Calculated properties

HgCdSTe in P3m1, +0.75% uniaxial strain along [11-20] | PBEsol | minimum optical phonon frequency ω_min at the Γ point (imaginary modes negative) 23.51 cm-1
In8N5As3 in Pm, no. 6 | PBE | formation energy 0.13 eV per atom
TiMo2SnS8 in C2/m, no. 12, biaxial ε∥ = -0.8%, (001) plane | GFN1-xTB (tight binding) | volume 19.1 Å³ per atom
MoReS4 in P-6m2, no. 187 | rev-vdW-DF2 | formation energy -0.71 eV per atom
KSb2 in C2/m | r²SCAN | DOS within ~0.4 eV of EF 0.330 states/eV per atom
Mn2IrCo in C2/m, no. 12 | PBEsol (remark: not the ground state) | magnetic moment per atom 0.22 Bohr magnetons per atom
NiCu3 in Pmm2, no. 25 | RPBE | calculated band-gap energy 0.00 eV; vs observed: Cu0.75Ni0.25 (alloy, Fm-3m): band gap 0 eV (metallic, no gap)
2H β-gallium selenide, P63/mmc symmetry prior to optimization | HSE06 | calculated band-gap energy 1.75 eV; vs observed: band gap 2.09 eV (hexagonal)
orthorhombic indium monosulfide in Pnnm, no. 58 | PBEsol | isotropic shear modulus μ (Hill approximation) 20.32 GPa | Young's modulus (Voigt–Reuss–Hill average) 50.58 GPa | Poisson's ratio (Voigt–Reuss–Hill average) 0.244 | polycrystalline longitudinal sound velocity 3.372 km/s | S-wave velocity of the polycrystalline material 1.961 km/s
boron suboxide in R-3m, no. 166, uniaxially strained by -3% along [0001] | MACE-MPA-0 (machine-learned potential) | volume 7.1 Å³ per atom; vs observed: unstrained B6O (R-3m): volume 7.34 Å³/atom (diffraction)
Ni3Fe5 in Cmm2, no. 35, at a pressure of 12 GPa | LDA (VWN) | magnetic moment per atom 1.52 Bohr magnetons per atom; vs observed: Fe0.625Ni0.375 (alloy) at ambient pressure: saturation moment per atom 1.914 μB (2 K, mean moment, mainly fcc)
InSbSeTe2 in Imm2, no. 44, biaxial ε∥ = +1.2%, (001) plane | SevenNet-l3i5 (machine-learned potential) | volume 30.6 Å³ per atom
InSc3O6 in Cm | r²SCAN0 | calculated band-gap energy 6.22 eV
GaAlP2 in P3m1, no. 156 | PBE | volume 20.9 Å³ per atom
InGa3Al2N6 in Cm, +1% uniaxial strain along [100] | PBEsol | average electron effective mass 0.19 m₀
GaIn3Sb4 in Amm2, no. 38 | r²SCAN | minimum optical phonon frequency ω_min at the Γ point (imaginary modes negative) 33.32 cm-1
TiTaMoAl in F-43m | PBEsol (remark: doubtful) | DOS within ~0.2 eV of EF 0.365 states/eV per atom | average electron speed at the Fermi level 2.246 10⁵ m/s
La2RuGaO6 in P4/mmm, no. 123 | MACE-MPA-0 (machine-learned potential) | minimum optical phonon frequency ω_min at the Γ point (imaginary modes negative) -68.48 cm-1
MoSSe, two-dimensional crystal, strained +1.5% along both in-plane axes | PBEsol | ionization energy 5.67 eV
HfZrO4 in P-4m2 | GW (G0W0 from LDA) | calculated band-gap energy 6.13 eV
Na3PO4 in I-42m, on the lattice of Na3VO4 | PBE | average electron effective mass 0.50 m₀
BN in Fmm2, +2% uniaxial strain along [010], other dimensions held | vdW-DF-cx | E_strained − E_unstrained 0.594 meV per atom | longitudinal stress in uniaxial tension (+) or compression (−) 0.945 GPa
OsTeSe in Pmn21 | PBEsol | formation energy -0.13 eV per atom
YScAlN3 in P3m1, no. 156 | PBEsol (remark: without LO-TO splitting) | highest-frequency Γ mode without LO–TO splitting 659 cm-1